Calculated properties

Calculations on Rb4MgCdSn2 (space group C2/m) with DFT (r2SCAN) yield an atomic volume of 43 Å3/atom.

With DFT (r2SCAN), we obtain for Sr2WN3 (space group P-1, triclinic) an atomic volume of 17 Å3/atom.

In the lab, CrTe (P63/mmc) shows a volume of 21.31 Å³/atom (diffraction). Calculations on NiAs-type CrTe (space group P63/mmc) with DFT (r2SCAN) yield an atomic volume of 24 Å3/atom.

Calculations on HfAu3 (space group I4/mmm) with DFT (r2SCAN) yield an atomic volume of 18 Å3/atom.

Calculations on RbLiPuS3 (space group Cmcm, orthorhombic) with r²SCAN+rVV10 yield an atomic volume of 25 Å3/atom.

Calculations on KSr2PuO5 (space group Immm, orthorhombic) with r²SCAN+U yield an atomic volume of 18 Å3/atom.

Calculations on Y5Ir3 (space group P4/ncc) with DFT (r2SCAN) yield an atomic volume of 24 Å3/atom.

Calculations on Cs3YTh2Se6 (space group C2/m, monoclinic) with r²SCAN+rVV10 yield an atomic volume of 33 Å3/atom.

With r²SCAN+rVV10, we obtain for C30H40Br2O2S2 (space group P-1, triclinic) an atomic volume of 9 Å3/atom.

With DFT (r2SCAN), we obtain for ScFe2NiC (space group P4/mmm, tetragonal) an atomic volume of 12 Å3/atom.

With r²SCAN+rVV10, we obtain for PbCdOF2 (space group Cmcm, orthorhombic) an atomic volume of 15 Å3/atom.

Calculations on Ba2Mg12Si7 (space group P-3, trigonal) with DFT (r2SCAN) yield an atomic volume of 22 Å3/atom.

Experimentally, C8H9N3O (P-1) has a volume of 9.58 Å³/atom (200 K, diffraction). Calculations on C8H9N3O (space group P-1, triclinic) with r²SCAN+rVV10 yield an atomic volume of 9 Å3/atom.

With DFT (r2SCAN), we obtain for Sr2Pt8Ge (space group Amm2, orthorhombic) an atomic volume of 19 Å3/atom.

With DFT (r2SCAN), we obtain for Zr2InGa (space group P4/mmm) an atomic volume of 20 Å3/atom.

Calculations on Cr3SBr7 (space group P3m1, trigonal) with r²SCAN+U+rVV10 yield an atomic volume of 25 Å3/atom.